Computed values

According to MS2, GaAl2P3 (space group Cmc21) (Cmc21 order with 33% unlike pairs) (remark: doubtful: it includes the strain energy of another functional's geometry) has an energy relative to the Cm order of -0.096 meV/atom.
According to HSE06@PBE, SiO2 (space group Fd-3m) (+2.4% uniaxial strain along [111], other dimensions held) has a computed band gap of 7.0 eV. Experiment gives unstrained SiO2 (amorphous, fused silica) a band gap of 9.0 eV (298 K).
According to LDA, MoPtSe4 (space group P-6m2) has a lowest optical phonon at the zone centre (negative if imaginary) of 25.88 cm⁻¹.
According to PET-OMat-S+D3(BJ) (machine-learned potential), ordered Sc₀.₈In₀.₂N (space group #87) (ε_biax = +1% in the (001) plane) has an energy relative to the unstrained cell of 2.899 meV/atom and a mean in-plane stress, positive in tension of 3.905 GPa.
According to r2SCAN, YInO₃ (space group #155) has a computed band gap of 3.3 eV. Experiment gives YInO3 (P63cm) a band gap of 3.8 eV (powder, diffuse reflectance edge).
At the PBE level, GeSi₂N₄ (space group #6) (uniaxial [100] strain of +1.5%) shows an energy relative to the unstrained cell of 2.066 meV/atom and a uniaxial stress, positive in tension of 4.039 GPa.
According to PBEsol, B1 RbBr (ε_biax = +2% in the (001) plane) has a hole mass (harmonic mean over directions) of 1.404 m_e, an energy relative to the unstrained cell of 3.153 meV/atom and a mean in-plane stress, positive in tension of 0.627 GPa.
At the LDA (VWN) level, MgVPCl (space group #123) (-2.25% equibiaxial strain in (001), other strain components zero) (remark: doubtful) shows a density of states within about 0.4 eV of the Fermi level of 0.703 states/eV per atom.
According to r2SCAN, InSc₂N₃ (space group #139) (same cell size and shape as YSc₂N₃) has a shear modulus (Hill average) of 110.5 GPa, a Young's modulus (Hill average) of 267.3 GPa, an elastic constant C11 of 326.2 GPa, an elastic constant C12 of 21.53 GPa and an elastic constant C13 of 106.5 GPa.
According to PET-OMat-S (machine-learned potential), HfZr₅O₆ (space group #174) has a volume of 13 Å³ per atom.
According to PBE, LaPd₂Sb₂ (space group #129) ([110], [001] shear strain component = +2.25%) (remark: doubtful: the cells may differ in a second way, such as a distortion that only some of them made, so their differences needn't come from the stated change) has a density of states within about 0.2 eV of the Fermi level of 0.409 states/eV per atom, an energy relative to the unstrained cell of 0.285 meV/atom and a shear stress of 0.461 GPa.
At the r2SCAN level, ordered MoSSe₀.₂₅Te₀.₇₅ (space group #6) shows a computed smallest direct gap of 1.166 eV.
At the PET-OMat-S (machine-learned potential) level, a sheet of TiSSe (+1% biaxial strain in its plane) (remark: without LO-TO splitting) shows a top optical phonon of 350 cm⁻¹.
At the PET-OMat-S (machine-learned potential) level, rutile (TiO₂) (ε_biax = -1.2% in the (001) plane) shows a volume of 11 Å³ per atom. In experiments on unstrained TiO2 (P42/mnm), the volume is 10.41 Å³/atom (diffraction).
At the PBE level, fcc Ir (pressurized to 3 GPa) shows a density of states within about 0.2 eV of the Fermi level of 0.960 states/eV per atom, a mean Fermi velocity of 7.592 10⁵ m/s, a Drude plasma energy (mean over directions) of 10.45 eV and a resistivity times mean free path, ρλ (mean over directions) of 3.729 10⁻¹⁶ Ω m². In the lab, Ir (Fm-3m) shows a product of resistivity and mean free path of 3.8 10⁻¹⁶ Ω m² (film, 295 K, by Fuchs' model, Fuchs-Sondheimer fit of resistivity against thickness).
At the PBE level, NiCoAl2 (space group P4/mmm) shows a density of 5.988 g/cm³, a mean distance to the nearest neighbour of 2.484 Å, a lattice constant a of 2.892 Å, a lattice constant c of 5.689 Å and a mean distance from the Ni site to its 14 nearest neighbours of 2.665 Å.
At the GW (G₀W₀@PBEsol) level, TiSiC₂ (space group #156) (+3% equibiaxial strain in (0001), other strain components zero) shows a computed band gap of 1.8 eV.
According to PBE, PbSrZr2O6 (space group Amm2) has a lattice constant a of 8.348 Å, a lattice constant b of 5.901 Å, a lattice constant c of 6.016 Å, a density of 6.424 g/cm³, a mean distance to the nearest neighbour of 2.142 Å and a shortest distance from Pb to another atom of 2.360 Å.
According to PBEsol, W3Re (space group Immm) has a density of states within about 0.2 eV of the Fermi level of 0.637 states/eV per atom and a mean Fermi velocity of 6.250 10⁵ m/s.
According to PBEsol, MgCdZn2O4 (space group P3m1) (+2.25% uniaxial strain along [11-20]) has a lattice constant a of 3.311 Å, a lattice constant c of 10.74 Å, a density of 5.314 g/cm³, a mean distance to the nearest neighbour of 1.993 Å, a shortest distance from O to its first shell of neighbours of 1.954 Å and a longest distance from O to its first shell of neighbours of 2.220 Å.
According to PBE, InAu2Sb (space group P-6m2) has a computed band gap of 0.0 eV.
At the PBEsol level, TiV4Si3 (space group I4/mcm) shows a computed band gap of 0.0 eV.
According to PBEsol, AuYSe2 (space group P3m1) has a density of 7.081 g/cm³, a mean distance to the nearest neighbour of 2.674 Å, a lattice constant a of 4.497 Å, a lattice constant c of 5.943 Å and a mean distance from the Y site to its 4 nearest neighbours of 2.723 Å.
At the r2SCAN level, HfSn₂SiO₈ (space group #12) shows a hole mass (harmonic mean over directions) of 1.691 m_e.